hexagonal Y2O2S (P-3m1): theory against experiment

Lattice constant c: calculated: GGA-PBEsol 6.535 Å; GGA-PBE 6.619 Å; r²SCAN 6.601 Å | measured: 6.596 Å; 6.56 Å (La2O3 type); 6.563 Å (hexagonal La2O3 type)
Lattice constant a: calculated: GGA-PBE 3.804 Å; r²SCAN 3.792 Å; GGA-PBEsol 3.761 Å | measured: 3.79 Å; 3.78 Å (La2O3 type); 3.784 Å (powder XRD); 3.788 Å (hexagonal)